Computed values

1. Mg$_{2}$NiCu (Fm-3m), (110) facet, t$_{film}$ = 8.7 Å: DFT (r2SCAN) E$_{surf}$ 1.18 J m⁻²
2. Ti$_{2}$In$_{5}$, (100)-oriented film, ~10 Å thick, outermost In replaced by Zn: hybrid DFT (HSE06) magnetic moment 0.39 μ_B/atom
3. Cs$_{2}$Ga$_{2}$P$_{2}$O (C2/m): DFT-PBEsol E$_{f}$ -0.87 eV/atom
4. Ca$_{3}$LaPt$_{2}$Si$_{2}$ (Pm): DFT (r2SCAN) bulk modulus 59 GPa
5. SbSe$_{2}$ (P-3m1), nanosheet, 1-layer slab: r2SCAN+D3(BJ) theoretical E$_{gap}$ 0.00 eV
6. ZrTi$_{3}$C$_{2}$Se$_{2}$ (P3m1), neutral Se-on-Ti antisite (site 1 of 3), pure-element reservoirs, 32-atom supercell: OFR2 (remark: doubtful: it includes the strain energy of another functional's geometry) defect formation energy 5.62 eV
7. LaAuO (R-3m), (11-20) facet, t$_{film}$ = 4.1 Å: hybrid DFT (HSE06) conduction band minimum below the vacuum level 2.44 eV
8. Cu (Fm-3m), substitutional Mn, 3.7% Mn doping: DFT-PBEsol D(E) averaged from about 0.4 eV below to about 0.4 eV above E$_{F}$ 0.335 states/eV per atom, spin polarisation of the electronic states near the Fermi level -15.51 %, net spin magnetic moment per cell 4.413 μB, largest local magnetic moment (spin contribution) 3.574 μB
9. MgZn$_{2}$Se$_{2}$Te (Cm), (010) facet, t$_{film}$ = 6.2 Å: MACE-MPA-0 (machine-learned potential) E$_{surf}$ 0.32 J m⁻²
10. Ca$_{2}$CuO$_{3}$ (Immm), (100) facet, t$_{film}$ = 9.7 Å: DFT (LDA) theoretical E$_{gap}$ 0.00 eV [expt.: bulk Ca2CuO3 (Immm): band gap = 1.7 eV (electron spectroscopy)]
11. Pd$_{25}$Ge$_{9}$ (P-3), substitutional Al on the Ge site (8-fold site), 1 in every 9 substituted: r2SCAN+rVV10 D(E) averaged from about 0.4 eV below to about 0.4 eV above E$_{F}$ 0.415 states/eV per atom
12. zinc-blende MgSe (F-43m), substitutional Sb on the Se site, 1 in every 27 substituted: TASK net spin magnetic moment per cell 0.979 μB, largest local magnetic moment (spin contribution) 0.298 μB
13. Hf$_{2}$Ta$_{3}$VC$_{6}$ (C2/m), neutral B in an interstitial position, pure-element reservoirs, 36-atom supercell: hybrid DFT (HSE06) (remark: doubtful: it includes the strain energy of another functional's geometry) defect formation energy 2.33 eV
14. YCu2BiO2Se2 (P4mm), La substituting for Y, 1 in 4: DD-PBE0 theoretical widest band gap in the vicinity of the Fermi level 1.042 eV, theoretical E$_{gap}$ (HOMO-LUMO) 1.042 eV
15. 1T-SiTe$_{2}$, substitutional Ti on the Si site, 1 in every 9 substituted: PET-OMAD-S (machine-learned potential) (remark: doubtful: it includes the strain energy of another functional's geometry) substitution energy E$_{sub}$ -1.58 eV
16. YCo$_{4}$Sn$_{2}$Ge$_{4}$ (I-42m), (001) facet, t$_{film}$ = 12.5 Å: DFT-PBEsol E$_{surf}$ 1.42 J m⁻²
17. CaV2O5 (P21/m): PBEsol+DMFT largest long-lived d-shell local moment in the paramagnetic state 0.997 μB, maximum short-time (τ = 0) d-shell moment 1.579 μB
18. Ga$_{6}$AlAs$_{4}$Sb$_{3}$ (P1), neutral Ga-on-As antisite (site 3 of 4), pure-element reservoirs, 28-atom supercell: r2SCAN+D3(BJ)-ATM (remark: doubtful) defect formation energy 1.92 eV
19. ZrTiAs (I4/mmm): PET-OMAD-S (machine-learned potential) bulk modulus 127 GPa
20. Ti$_{5}$Mn$_{4}$Fe (P4/mmm): PET-OMat-S (machine-learned potential) (remark: without LO-TO splitting) top zone-centre optical mode 323 cm⁻¹
21. VZn$_{3}$Ga$_{3}$ (R-3m), substitutional Ni on the Zn site, 1 in every 12 substituted: BLYP (remark: doubtful: it includes the strain energy of another functional's geometry) substitution energy E$_{sub}$ -0.44 eV
22. BiNiF$_{6}$ (R-3), substitutional Zn on the Ni site, 1 in every 4 substituted: DFT-PBEsol (remark: doubtful) spin polarisation of the electronic states near the Fermi level 57.75 %, net spin magnetic moment per cell 2 μB
23. PtGeS2Se (C2/m), P substituting for S (2-fold site), 8.33% P: MS-PBEl net spin magnetic moment per cell 0.999 μB, largest local magnetic moment (spin contribution) 0.340 μB
24. Ga$_{4}$AlN$_{2}$P$_{3}$ (R3m), substitutional Ge on the Ga site (site 3 of 4), 1 in every 12 substituted: hybrid DFT (HSE06) D(E) averaged from about 0.4 eV below to about 0.4 eV above E$_{F}$ 0.066 states/eV per atom
25. TaV$_{2}$C$_{2}$ (R-3m), substitutional Zr on the vanadium site, 1 in every 14 substituted: hybrid DFT (HSE06) D(E) averaged from about 0.4 eV below to about 0.4 eV above E$_{F}$ 0.351 states/eV per atom
26. ScAuAl (P-62c), substitutional Zn on the Au site (next to 6 Al and 3 Sc), 1 in every 12 substituted: vdW-DF3-opt2 (remark: doubtful: it includes the strain energy of another functional's geometry) substitution energy E$_{sub}$ 1.03 eV
27. Y$_{4}$GaTeSe$_{2}$ (P2/m), substitutional Sn on the Ga site, 1 in every 4 substituted: r2SCAN+rVV10 D(E) averaged from about 0.4 eV below to about 0.4 eV above E$_{F}$ 0.342 states/eV per atom
28. SrMn2Sb2 (P-3m1): PBEsol+DMFT largest long-lived d-shell local moment in the paramagnetic state 4.742 μB, maximum short-time (τ = 0) d-shell moment 4.771 μB
29. Nb$_{2}$WMoSe$_{8}$ (P3m1): r2SCAN+rVV10 unit cell dimension a 3.382 Å, lattice parameter c 26.01 Å
30. Zr$_{2}$TiSe$_{6}$ (P-3m1), substitutional In on the Zr site, 1 in every 8 substituted: LDA (VWN) (remark: doubtful: a missing or small moment may come from starting with too little spin, or none) theoretical E$_{gap}$ (HOMO-LUMO) 0.000 eV
31. Pb3Sn2S4Se (I4mm): hybrid DFT (HSE06) theoretical lowest direct bandgap 0.242 eV
32. HfS$_{2}$ (Fd-3m): hybrid DFT (HSE06) theoretical lowest direct bandgap 1.450 eV